Simulation summary

- Cu<sub>2</sub>GaAlS<sub>4</sub> (I-4), (001) biaxial strain, ε = +0.75%: vdW-DF2 hole mass (harmonic mean over directions) 0.544 m_e, energy relative to the unstrained cell 0.591 meV/atom, mean in-plane stress, positive in tension 0.600 GPa
- La<sub>2</sub>Fe<sub>3</sub>C<sub>6</sub> (Cmmm): PBE largest spin moment on one atom 1.570 μB
- GeSiO<sub>4</sub> (Cmmm), uniaxial strain ∥ [100]: +2%: HSE06@PBE theoretical band gap 4.53 eV
- RbCdI<sub>3</sub> (P6<sub>3</sub>mc): PET-OMAD-S+D3(BJ) (machine-learned potential) elastic constant C11 36.72 GPa, elastic constant C12 14.81 GPa, elastic constant C13 8.94 GPa, elastic constant C33 24.03 GPa, elastic constant C44 -11.19 GPa
- Fe<sub>3</sub>GeS<sub>4</sub>O (P-6m2): PET-OMat-S (machine-learned potential) lowest optical phonon at the zone centre (negative if imaginary) -86.71 cm⁻¹
- ZrTi<sub>3</sub>Si<sub>4</sub> (Pmm2), at a pressure of 5 GPa: PBE volume 14.9 Å³/atom
- KTiS<sub>2</sub> (R-3m), +3% (11-20) biaxial strain, out-of-plane dimension fixed: PBEsol density of states within about 0.2 eV of the Fermi level 0.445 states/eV per atom, mean Fermi velocity 1.724 10⁵ m/s, spin polarisation near the Fermi level 73.37 %, largest spin moment on one atom 0.877 μB
- silica (SiO<sub>2</sub>) (Ima2), +2% (001) biaxial strain, out-of-plane dimension fixed: WC energy relative to the unstrained cell 5.323 meV/atom, mean in-plane stress, positive in tension 2.459 GPa
- Cu3TaAs2I2 (Cm): PBEsol volume 23.8 Å³/atom
- ZnHfO<sub>3</sub> (R3c): PET-MAD-S 1.6 (machine-learned potential) volume 11.6 Å³/atom
- CeMg (Pm-3m): PBE (remark: doubtful) density of states within about 0.2 eV of the Fermi level 2.839 states/eV per atom
- Si<sub>2</sub>CGe (R3m): r2SCAN density of states within about 0.2 eV of the Fermi level 0.179 states/eV per atom
- FeMnB<sub>2</sub> (Amm2): SevenNet-0 (machine-learned potential) volume 8.2 Å³/atom
- MgGa<sub>3</sub> (Pm-3m): PBEsol bulk modulus 58 GPa
- octalithium stannate (Li<sub>8</sub>SnO<sub>6</sub>) (R-3): PBE theoretical smallest direct gap 4.059 eV
- SnTiS4 (P-3m1): GW (G0W0@PBE) theoretical band gap 1.15 eV
- Sn<sub>3</sub>Si<sub>3</sub>N<sub>8</sub> (Pm): PBEsol (remark: doubtful) hole mass (harmonic mean over directions) 2.102 m_e
- PbZnSnS<sub>4</sub> (R3m): LDA density of states within about 0.2 eV of the Fermi level 0.280 states/eV per atom
- TiRh<sub>2</sub>Al (P4/mmm): RPBE lowest optical phonon at the zone centre (negative if imaginary) 102.9 cm⁻¹
- t-hafnium oxide: AM05 volume 10.9 Å³/atom [expt.: HfO2 (P21/c): volume 11.53 Å³/atom (diffraction)]
- Ga<sub>4</sub>TeSe<sub>2</sub>S (Cm): PET-OMat-S (machine-learned potential) (remark: without LO-TO splitting) highest zone-center phonon 326 cm-1
- Sr2HfPbO6 (P4/m): MACE-MPA-0+D3(BJ) (machine-learned potential) elastic constant C44 76.68 GPa, Poisson's ratio (Hill average) 0.265, longitudinal speed of sound in a polycrystal 5.639 km/s, transverse speed of sound in a polycrystal 3.191 km/s, elastic Debye temperature 434.9 K
- Mg<sub>2</sub>H<sub>2</sub>GeO<sub>5</sub> (Imm2), at the lattice parameters of Mg<sub>2</sub>H<sub>2</sub>SiO<sub>5</sub>: PBE+D3(BJ) theoretical band gap 4.03 eV
- tetracobalt nitride (Co<sub>4</sub>N) (P-43m): PBE spin polarisation near the Fermi level -35.25 %, largest spin moment on one atom 1.098 μB [expt.: Co4N (Pm-3m): ordered moment 1.43 μB (film, for Co, 300 K, XMCD)]
- LaYAl2O6 (P4/mmm): PBE lattice constant a 3.770 Å, lattice constant c 7.538 Å, density 5.855 g/cm³, mean distance to the nearest neighbour 2.029 Å, shortest distance from La to its first shell of neighbours 2.666 Å, longest distance from La to its first shell of neighbours 2.705 Å
- IrPt2NiAl4 (Pmm2): PBE density of states within about 0.2 eV of the Fermi level 0.334 states/eV per atom
- V2Mo2O11 (R-3m): PBE0 theoretical smallest direct gap 2.442 eV
- Co3Pd2Ge2Si3 (Cmmm), at 8 GPa: PBE density of states within about 0.2 eV of the Fermi level 0.655 states/eV per atom
- Ta3NbCo8 (P3m1): PET-OMat-S (machine-learned potential) lowest optical phonon at the zone centre (negative if imaginary) 43.92 cm⁻¹
- Ba<sub>2</sub>SrHf<sub>3</sub>O<sub>9</sub> (P4/mmm): RPBE (remark: doubtful: it includes the strain energy of another functional's geometry) formation energy -3.28 eV/atom
- K<sub>3</sub>SbTe<sub>4</sub> (R3c), uniaxial strain ∥ [11-20]: -0.8%: PBE electron effective mass 0.46 m_e
- ReNbS<sub>2</sub>Te<sub>2</sub>, 2D slab, ε<sub>biax</sub> = +3.6% in plane: HSE06 (remark: doubtful) ionization potential 4.64 eV